First-principles data

Within revPBE+D3, CaSnSiO₅ [C2/c, no. 15] (remark: of the electrons alone, at long wavelengths) is found to have a refractive index of 1.86 and a birefringence of 0.0519. In experiments on it, the refractive index is 1.784 (malayaite, at 589 nm, single value given for biaxial mineral).

Within LAK, cubic uranium(III) nitride is found to have a local spin moment on U of 1.77 μ_B. Experimentally, it has an ordered moment of 0.75 μB (rocksalt, for U, neutron diffraction).